Calculated properties

[r2SCAN] CuSi4P3 in Amm2, no. 38: cell volume per atom = 18.4 Å³/atom
[r2SCAN] TlRuS2O8 in C2/m, no. 12: cell volume per atom = 14.4 Å³/atom
[harmonic phonons (r²SCAN+U, with PBEsol+U's Born charges)] beryllium aluminum vanadium oxide (BeAl2VO6) in Pna2_1, no. 33: r2SCAN+U frequency of the lowest zone-center optical mode (imaginary reported as negative) = 167 cm-1, r2SCAN+U wavenumber of the highest optical mode at Γ excluding the non-analytical term = 931 cm-1, r2SCAN+U frequency of the lowest cell-doubling zone-boundary phonon (imaginary modes listed as negative) = 95 cm-1, largest imaginary phonon frequency (r2SCAN+U, reported as negative, 0 if none) = 0 cm-1, highest lattice vibrational frequency from r2SCAN with a Hubbard U correction = 1012 cm-1, average phonon frequency (r2SCAN+U) = 500 cm-1
[the learned potential PET-OMATPES, at its own relaxed structure and not DFT's] MnV2F6 in P312: MLIP-relaxed volume = 14.65 Å³/atom, MLIP formation energy (MLIP-relaxed structures) = -2.818 eV atom⁻¹, ML-potential decomposition energy (negative if stable, all structures relaxed with the same potential) = 191 meV atom⁻¹
[HSE06] KAg3TiTe4 in P-43m: theoretical minimum direct band gap = 2.24 eV
[PBE] EuIn2 in P-3m1: formation energy per atom = -0.47 eV atom⁻¹
[r²SCAN+rVV10] vanadium technetium bromide (VTcBr6) in R3, no. 146: cell volume per atom = 26.7 Å³/atom
[r²SCAN+rVV10] ThOBr in R-3m, no. 166: exfoliation energy (E_exf) = 14.0 meV/Å^2
[r²SCAN+rVV10] Cs2TlCuF6 in Fm-3m: magnetic moment = 0.00 Bohr magnetons per atom
[HSE06] Ga3Ba2GeH3 in P3m1, no. 156: theoretical E_gap = 0.00 eV
[PBE+U] sodium vanadium fluoride (NaV2F6) in P312, no. 149: formation energy per atom = -3.13 eV atom⁻¹
[r²SCAN+rVV10] cesium gold arsenide (Cs3Au3As2) in Cmce, no. 64: formation energy per atom = -0.58 eV atom⁻¹
[r2SCAN] LiNdTeS in R-3m, (01-18) surface: E_surf = 0.38 J/m^2
[r²SCAN+U] K2NiXeO6 in Fm-3m: formation energy per atom = -0.50 eV atom⁻¹
[r²SCAN+D4] diarsenic trioxide in Fdd2, no. 43: cell volume per atom = 16.2 Å³/atom; vs measured: As2O3 (P21/c): volume 15.30 Å³/atom (diffraction)
[r2SCAN] Sr-Ru-Sn compound SrRuSn4 in I4/mcm, no. 140: bulk modulus B0 = 52 GPa